Calculated properties

Sc6Bi2SbS3 (C2/m), -0.8% uniaxial strain along [010] / optB88-vdW / DOS within ~0.4 eV of EF 0.523 states/eV per atom
Cr1 Mo2 Pt3 Rh6 (C2/m) / SevenNet-0 (machine-learned potential) / formation energy from the elements -0.28 eV per atom
Ga1 N1 Ti2 (P6_3/mmc) / MS2 / DOS within ~0.2 eV of EF 0.395 states/eV per atom
lithium iodate (LiIO3) (P6_3), ε_biax = +1.6% in the (0001) plane / PBEsol / calculated band gap 3.46 eV [measured: unstrained LiIO3 (P63): band gap = 4.37 eV (room-temperature experimental gap)]
Mg2 Pd3 Sb1 (P-3m1), ε_biax = -2.4% in the (0001) plane / r2SCAN / out-of-plane strain normal to (0001) 2.053 %
MnAlF5 (Immm), +2.4% biaxial strain in the (100) plane, other dimensions held / HSE06 / largest on-site spin moment 4.467 μ_B / strain energy Es 10.63 meV atom⁻¹ / ⟨σ∥⟩ (tension positive) 5.422 GPa [measured: unstrained MnAlF5 (phase not stated): ordered moment = 4.05 μB (for Mn, 1.2 K)]
Cd5 S1 Te5 Zn1 (P3m1) / Stillinger-Weber (force field) / minimum optical phonon frequency ω_min at the Γ point (imaginary modes negative) 26.09 cm-1
CaCdC4N4S4 (C2) / SCAN / calculated band gap 3.19 eV
RhGe2 (Fm-3m), on the lattice of RhSn2 / OFR2 / DOS within ~0.2 eV of EF 0.515 states/eV per atom / mean Fermi speed 6.493 10⁵ m/s
Lu3 Mg1 O1 (Pm-3m), ε_biax = +3% in the (111) plane / PET-OMAD-S (machine-learned potential) / cell volume per atom 20.9 Å³/atom
ordered In0.25Al0.75P0.5Sb0.5 (Cm) / r2SCAN (remark: without LO-TO splitting) / top zone-centre optical mode 390 cm-1
C2 Co1 N2 S2 (P-1) / r2SCAN+rVV10 / calculated band gap 0.70 eV [measured: C2 Co1 N2 S2 (C2/m): band gap = 3.2 eV (powder, diffuse reflectance)]
yttrium hafnate (Y2Hf2O7) (C2/m) / HSE06 / calculated direct band gap 6.106 eV
S2 Se4 Ti1 Zr2 (P3m1) / r2SCAN+rVV10 / ρ_calc 4.786 g/cm3 / mean NN distance 2.591 angstrom / a 3.675 angstrom / unit-cell edge length c 18.10 angstrom / Ti-site bond length averaged over the 6 nearest neighbours 2.533 angstrom
Ga2 Rh3 Sr1 (P6/mmm) / AM05 / formation energy from the elements -0.60 eV per atom
Al1 Cd1 In1 S4 (I-4) / HSE06 / cell volume per atom 25.0 Å³/atom
gallium vanadate (GaVO4) (Fd-3m) / DD-RSH-CAM / calculated band gap 5.95 eV
ordered Hf0.5Zr0.5B (Amm2) / LDA / DOS within ~0.4 eV of EF 0.610 states/eV per atom
NiCu2Al (F-43m) / r2SCAN / cell volume per atom 11.7 Å³/atom
Mo1 Ti4 (R-3m) / SCAN+rVV10 / DOS within ~0.2 eV of EF 0.982 states/eV per atom
ordered KCuSe0.5S0.5 (C2/m) / r2SCAN+D4 / calculated band gap 0.79 eV
Al1 Ge1 Pt1 (F-43m) / TPSS / formation energy from the elements -0.59 eV per atom
Cd2PtAg (P4/mmm) / PET-MAD-S 1.6 (machine-learned potential) / stiffness matrix element C44 40.58 GPa / Poisson's ratio (Voigt–Reuss–Hill average) 0.355 / aggregate compressional wave velocity VP 3.291 km s⁻¹ / polycrystalline transverse sound velocity 1.562 km s⁻¹ / elastic-constant Debye temperature TD 199.7 K
InAl2PAs2 (P3m1), +2% uniaxial strain along [0001] / TASK / calculated direct band gap 2.101 eV
I6 Na2 Te1 (P-31m) / HSE06+D3 (remark: without LO-TO splitting) / top zone-centre optical mode 179 cm-1
Al2 Zn1 Zr1 (P4/mmm) / SCAN+rVV10 / cell volume per atom 16.5 Å³/atom
ordered In0.5Al0.5P0.25As0.75 (Pmm2) / PBEsol / cell volume per atom 24.7 Å³/atom
Bi1 I3 Mn3 (Pm), cell parameters taken from Zn3BiI3 / HSE06 / net spin moment 2.14 μB per atom
Cd1 Cl4 Na2 (Cmmm) / PET-OMat-S+D3(BJ) (machine-learned potential) / cell volume per atom 24.4 Å³/atom
Cd1 F6 Th1 (Fm-3m) / HISS / bulk elastic modulus 66 GPa
LiIrSe2 (R-3m), +1.5% biaxial strain in the (11-20) plane / PBEsol (remark: doubtful) / average electronic part of the relative permittivity 14.01 / polarization-averaged long-wavelength refractive index 3.743
B2 O6 Pt1 Sr1 (R-3), at a pressure of 6 GPa / HLE16 / calculated direct band gap 2.410 eV